Computed values

a Pourbaix diagram (r2SCAN, with tabulated energies of ions and oxides) predicts that KMn3O6 (potassium manganese oxide) (P21/m) (pH: 7) has an aqueous decomposition free energy ΔG_pbx at 1.23 V and pH 7 of 0.09 eV atom⁻¹, an atomic fraction lost to dissolution or gas evolution at pH 7 and 1.23 V (excluding O and H) of 25 % and a PBR based on oxygen-containing solid products (pH 7, 1.23 V) of 0.6.
LDA predicts that CoSe (P63/mmc) has a cell volume per atom of 13.5 Å^3/atom. As measured, it has a volume of 15.12 Å³/atom (diffraction).
r²SCAN gives LiAc2TaO6 (lithium actinium tantalum oxide) (R-3) a crystal density of 9.22 g/cc, a formation energy with respect to competing phases of -23 meV per atom and an E_coh of 6.75 eV atom⁻¹.
PBE gives Pd6Ga2Ge (palladium gallium germanide) (P-62m) a G of 28 GPa and a Young's modulus of 79 GPa.
r2SCAN+rVV10 gives HgAgSBr (P212121) a cell volume per atom of 26.0 Å^3/atom. Measurements on HgAgSBr (Pmma) find a volume of 26.49 Å³/atom (diffraction).
r2SCAN+U gives Mn2TiO4 (manganese orthotitanate) (Imma) a crystal density of 4.51 g/cc and a formation energy with respect to competing phases of 25 meV per atom. As measured, Mn2TiO4 (β, cubic spinel, Fd-3m) has a density of 4.49 g/cm³ (X-ray density).
r2SCAN+rVV10 gives Al2Ge2O7 (P-31m) a calculated band gap of 4.59 eV.
HSE06 gives PbAu2O4 (lead gold oxide) (I41/a) a calculated direct gap Eg^dir of 2.11 eV.